First-principles data

HfZr<sub>2</sub>TiO<sub>8</sub> (Pmm2), under 3 GPa pressure by GGA-PBEsol => longest distance from O to its first shell of neighbours 2.602 Å, change in volume -1.127 %
iron(II) iodide, freestanding sheet, under an in-plane biaxial strain of +0.5% by HSE (remark: not the ground state; doubtful: this k-mesh is coarse for a metal) => work function 5.2 eV
PbAl2SiO6 (P-3m1) by PBE+D3(BJ) => formation energy -2.1 eV per atom
Sn<sub>3</sub>S<sub>4</sub>Se<sub>2</sub> (Cm), (001) in-plane biaxial strain of -2.25%, no out-of-plane cell relaxation by PBE+D3(BJ) => mean distance to the nearest neighbour 2.591 Å, shortest distance from Se to its first shell of neighbours 2.663 Å, longest distance from Se to its first shell of neighbours 2.685 Å
γ-copper iodide, (111) in-plane biaxial strain of -1% by GGA-PBE => hole mass (harmonic mean over directions) 0.447 m_e, energy relative to the unstrained cell 1.357 meV/atom, mean in-plane stress, positive in tension -0.738 GPa [experimental value: unstrained CuI (F-43m): hole mass = 1.4 m_e (from emission band temperature shift, exciton-electron collision emission)]
La2PbSnS6 (I4/m) by GGA-PBE => density 5.069 g/cm³, mean distance to the nearest neighbour 2.630 Å, lattice constant a 7.129 Å, lattice constant c 10.26 Å, mean distance from the S site to its first shell of neighbours 2.528 Å
TiHf2VO8 (Pmmm), on the lattice of TiHf2NbO8 by GGA-PBE => calculated band gap 0.0 eV
zirconium germanate (P-4m2) by PET-OMat-S (machine-learned potential) (remark: without LO-TO splitting) => highest zone-center phonon frequency 682 cm⁻¹ [experimental value: ZrGeO4 (I41/a): highest zone-centre phonon = 802 cm⁻¹ (powder, Raman spectroscopy)]
Nb<sub>5</sub>Al<sub>2</sub>C<sub>3</sub> (R-3m), (0001) in-plane biaxial strain of +2.25% by GGA-PBE => density of states within about 0.2 eV of the Fermi level 0.354 states/eV per atom
HfSiC<sub>2</sub> (P6<sub>3</sub>mc) by GGA-PBE => mean electron effective mass 0.52 electron masses
AuPd<sub>3</sub> (R-3m) by SCAN => density of states within about 0.2 eV of the Fermi level 1.573 states/eV per atom, mean Fermi velocity 2.706 10⁵ m/s
ordered Cs<sub>0.5</sub>Rb<sub>0.5</sub>Cl (P-3m1), (0001) in-plane biaxial strain of +3% by LDA => calculated smallest direct gap 4.788 eV
ordered SnS<sub>0.6</sub>Se<sub>1.4</sub> (P3m1), (0001) in-plane biaxial strain of +3% by SevenNet-0+D3(BJ) (machine-learned potential) (remark: doubtful: it relaxed to a cell whose proportions differ from the given one's by over 8%) => energy relative to the unstrained cell 12.87 meV/atom, mean in-plane stress, positive in tension 2.784 GPa
Mn2AsBr (P3m1), on the lattice of Mn2PBr by rVV10 => net magnetic moment 0.0 μB per atom
Ta<sub>3</sub>VS<sub>10</sub> (P4mm), under 1 GPa pressure by GGA-PBE => density of states within about 0.4 eV of the Fermi level 0.471 states/eV per atom, spin polarisation near the Fermi level 18.42 %
RuNi<sub>5</sub>Cu<sub>2</sub>Al<sub>8</sub> (Cmmm) by SCAN (remark: doubtful: it includes the strain energy of another functional's geometry) => formation energy -0.7 eV per atom
ordered KCl<sub>0.8</sub>I<sub>0.2</sub> (R-3m), under 1 GPa pressure by vdW-DF-cx => volume 32 Å³ per atom
LuSc<sub>4</sub>N<sub>5</sub> (I4/m) by GGA-PBEsol => lowest optical phonon at the zone centre (negative if imaginary) 191.9 cm⁻¹
CaZrO3 (I4/mcm) by WC (remark: doubtful: it includes the strain energy of another functional's geometry) => energy relative to the Pm-3m structure -126.2 meV/atom
Cu<sub>2</sub>In<sub>2</sub>SnSb (P-4m2), (001) in-plane biaxial strain of +3% by GGA-PBEsol => strain normal to the (001) plane -2.123 %
Ti<sub>2</sub>TaCo<sub>3</sub> (P4/mmm) by GGA-PBE (remark: doubtful: it includes the strain energy of another functional's geometry) => formation energy -0.3 eV per atom
hexagonal close-packed palladium, starting from hexagonal close packing by GGA-PBE => density of states within about 0.2 eV of the Fermi level 2.403 states/eV per atom, mean Fermi velocity 2.365 10⁵ m/s, shear modulus (Hill average) 34.84 GPa, Young's modulus (Hill average) 97.69 GPa, energy relative to the fcc structure 32.10 meV/atom [experimental value: Pd (Fm-3m): shear modulus = 48.1 GPa (293 K), Young's modulus = 124 GPa (in tension)]
Ti2NbVS8 (Pmmm), +4.5% shear strain between [010] and [100] by LDA => net magnetic moment 0.0 μB per atom
La<sub>5</sub>AlO<sub>9</sub> (R3) by MACE-MPA-0 (machine-learned potential) => formation energy -3.5 eV per atom